DFT results

At the r2SCAN, with independent particles level, the La-Ni-Os compound La2NiOs3 [No. 166] shows a film's extinction coefficient k at 248 nm of 2.94 and a film's refractive index n at 248 nm of 1.90.
Measurements on Li0.5Al2.5S4 (alloy, spinel, Fd-3m) find a density of 2.65 g/cm³ (X-ray density). According to r²SCAN, LiAl5S8 (lithium aluminum sulfide) [No. 119] has a density of 2.12 g/cm³ and a cohesive energy of 4.36 eV/atom.
According to HSE, CuPS [No. 144] (carriers: electrons) has an electron mass in HSE06, in the lightest direction of 0.36 mₑ, an electron mass in HSE06, in the heaviest direction of 0.73 mₑ, an assured density-of-states mass of the electrons in HSE06 of 1.30 mₑ, a complexity factor of the electrons in HSE06 of 3.6, an assured complexity factor of the electrons in HSE06 of 3.6 and a least vertical distance from the electrons' band to the next, near its edge, in HSE06 of 0.01 eV.
At the r2SCANh level, PbBiTe4 [R-3m] shows a calculated band gap of 0.87 eV.
At the r²SCAN level, the (100) surface of Li6Mg2CdSi3Te12 [I-4] shows a surface energy of 0.35 J/m2.
According to AMSET without the carriers' screening of phonons (r2SCAN's bands fitted to HSE06's, with spin-orbit coupling), CdAg2SiTe3S [No. 8] has a Seebeck coefficient with 10¹⁹ electrons per cm³ at 600 K by AMSET of -175 μV/K, a rate at which polar phonons scatter electrons in the pure crystal at 600 K of 55.8 per ps, a share of polar phonons in the pure crystal's scattering of electrons at 600 K of 92 % and a conductivity with 10¹⁹ electrons per cm³ at 600 K by AMSET of 179 S/cm.
According to HSE06 with independent particles, at long wavelengths, Ba3Mg2As2F4 [I4/mmm] (wavelength: 193) has a long-wave refractive index by independent particles on HSE06's bands of 2.21 and a long-wave birefringence by independent particles on HSE06's bands of 0.094.
According to r2SCAN+rVV10, Y2SnTe4 (yttrium tin telluride) [No. 166] has a volume of 34.0 Å³/atom.
When RuO2 (P42/mnm) is measured, the band gap is 0 eV (a metal, no gap). According to HSE, rutile-type ruthenium dioxide has a calculated band gap of 0.60 eV.
According to HSE, Be5C2N6 [No. 21] has a net moment of 0.00 μB/atom.
According to r²SCAN, Mn2TiO6 (manganese titanium oxide) [No. 162] has an energy of formation of -2.32 eV/atom.
At the a photodiode's simulation (drift-diffusion, with HSE06's gap and carriers and r2SCAN's spectrum) level, HgZn2Te3 (mercury zinc telluride) [No. 44] (wavelength: 670, thickness: 2500, diameter: 30, bias: 5, gap: HSE06, bands: hse06) shows a photodiode bandwidth of 14.77 GHz, a quantum efficiency at 670 nm of 100 %, a bandwidth-efficiency product of 14.77 GHz and a saturation current density of 1312.0 A/cm².
According to r2SCAN with the coupling to phonons, RbNb6S8 (rubidium niobium sulfide) [No. 174] has a Sommerfeld coefficient γ in r2SCAN of 7.01 mJ/(mol K²).
At the HSE level, HgSeS [No. 198] shows a calculated band gap of 0.42 eV.
At the r²SCAN level, a (10-12) slab of BeSc2BSe [No. 187] shows a surface energy of 1.35 J/m2.
At the r²SCAN level, GaCdAsS [No. 25] shows a density of 5.01 g/cm³, an energy above competing phases of 19 meV/atom and a cohesive energy of 3.05 eV/atom.